Task: estimate the AM05 result for Li2TaSbO6 (R-3).
Answer: bulk modulus B 144 GPa

Task: estimate the MACE-MPA-0+D3(BJ) (machine-learned potential) result for Li3SbS4 (P-43m).
Answer: mean atomic volume 26.9 Å3/atom

Q: What does DFT-PBE give for Y2Ni12As7 (P-6) (ε_biax = -1% in the (0001) plane)?
A: The electronic density of states near the Fermi level (within about 0.4 eV) is 0.579 states/eV per atom, the strain energy is 2.239 meV atom⁻¹ and the mean in-plane normal stress in the tension-positive convention is -2.629 GPa.

Q: What does rev-vdW-DF2 give for B2Te5 (I4/m)?
A: The hole conductivity effective mass (directional harmonic mean) is 0.300 m_0, the VRH shear modulus G is 25.50 GPa, the VRH-averaged elastic modulus E is 59.11 GPa, the C11 is 57.77 GPa and the C12 is 0.10 GPa.

Task: estimate the DFT-PBEsol result for SrLa2Sn3O9 (P-3m1).
Answer: mean atomic volume 14.4 Å3/atom

Task: estimate the rSCAN result for NbMoCN (C2) (ε_biax = -2% in the (001) plane).
Answer: electronic density of states near the Fermi level (within about 0.2 eV) 0.152 states/eV per atom, strain energy 20.17 meV atom⁻¹ and mean in-plane normal stress in the tension-positive convention -15.56 GPa

Task: estimate the MACE-MPA-0 (machine-learned potential) result for HgGeSb2 (R3m).
Answer: formation energy 0.15 eV/atom

Task: estimate the DFT-PBEsol result for chalcopyrite-type ZnSnSb2 (ε_biax = +1.2% in the (001) plane).
Answer: relative change in the (001) interplanar spacing -1.269 %

Q: What does DFT-PBE give for B2 SiRu?
A: The VRH shear modulus G is 107.6 GPa, the VRH-averaged elastic modulus E is 283.1 GPa, the C11 is 503.0 GPa, the C12 is 130.7 GPa, the C44 is 73.34 GPa and the isotropic Poisson ratio (VRH) is 0.315.

Q: What does PW91 give for SnCd2Se2Te (P3m1) (external pressure of 4.5 GPa)?
A: The electronic density of states near the Fermi level (within about 0.2 eV) is 0.149 states/eV per atom.

Q: What does DFT-PBEsol give for ordered Cd0.75Hg0.25S0.5Se0.5 (Pmm2) (ε_biax = -1.5% in the (100) plane) (remark: doubtful: the gap is so narrow that the bands may be inverted)?
A: The effective mass of electrons is 0.04 m_0.

Q: What does PET-OMAD-S (machine-learned potential) give for ZrSnSe4 (P-4m2) (at 3 GPa)?
A: The mean atomic volume is 23.5 Å3/atom.

Q: What does PET-OMat-S (machine-learned potential) give for PtNi2Cu4 (R3m) (+1% uniaxial strain along [0001])?
A: The strain energy is 0.836 meV atom⁻¹ and the applied uniaxial stress (σ > 0 for tension) is 2.222 GPa.

Q: What does PET-OMat-S (machine-learned potential) give for WTa2N3 (P-6m2)?
A: The VRH shear modulus G is 195.2 GPa, the VRH-averaged elastic modulus E is 492.3 GPa, the C11 is 625.7 GPa, the C12 is 202.9 GPa, the C13 is 188.8 GPa and the C33 is 683.2 GPa.

Task: estimate the DFT-PBEsol result for CuNi3Sn2Bi (Cm) (+1% uniaxial strain parallel to [001]).
Answer: longest Bi–neighbour distance in the first coordination sphere 2.835 angstrom and strain averaged over the two transverse directions -0.426 %

Task: estimate the DFT-PBE result for RhPtPb4 (Cmme) (+2% uniaxial strain parallel to [100]).
Answer: mean atomic volume 23.9 Å3/atom

Task: estimate the DFT-r2SCAN result for rock-salt LaP (Fm-3m) (-1.2% biaxial strain in the (001) plane).
Answer: mean atomic volume 27.4 Å3/atom
Experiment gives unstrained LaP (Fm-3m) a volume of 27.34 Å³/atom (diffraction).

Q: What does AM05 give for In2AlP2As (P3m1) (ε_biax = -3% in the (0001) plane)?
A: The hole conductivity effective mass (directional harmonic mean) is 0.163 m_0.

Q: What does rev-vdW-DF2 give for AlB3N2As2 (P3m1)?
A: The electronic density of states near the Fermi level (within about 0.2 eV) is 0.212 states/eV per atom.

Q: What does DFT-PBEsol give for CuPt-ordered GaP0.5As0.5 (R3m) (ε_biax = +2% in the (0001) plane) (remark: without LO-TO splitting)?
A: The highest Γ-point phonon frequency is 345 cm⁻¹.

Task: estimate the rigid-ion Morse (force field) result for cubic BaZrO3 (Pm-3m) (external pressure of 9 GPa).
Answer: lowest zone-center optical phonon frequency (negative if imaginary) 145.8 cm⁻¹

Task: estimate the DFT-PBE result for TlSrLaWO6 (F-43m) (keeping the KSrLaWO6 lattice).
Answer: hole conductivity effective mass (directional harmonic mean) 0.975 m_0

Q: What does PBE+D3(BJ) give for Ti2VS2Se4 (P3m1) (+1.5% uniaxial strain parallel to [1-100])?
A: The electronic density of states near the Fermi level (within about 0.2 eV) is 0.357 states/eV per atom, the spin polarization P close to the Fermi level is 25.26 %, the largest atomic spin magnetic moment is 1.046 μB, the strain energy is 1.335 meV atom⁻¹ and the applied uniaxial stress (σ > 0 for tension) is 1.595 GPa.

Q: What does DFT-r2SCAN give for Mg3Sb2 (P-3m1) (ε_biax = -1% in the (11-20) plane)?
A: The theoretical smallest direct gap is 1.670 eV.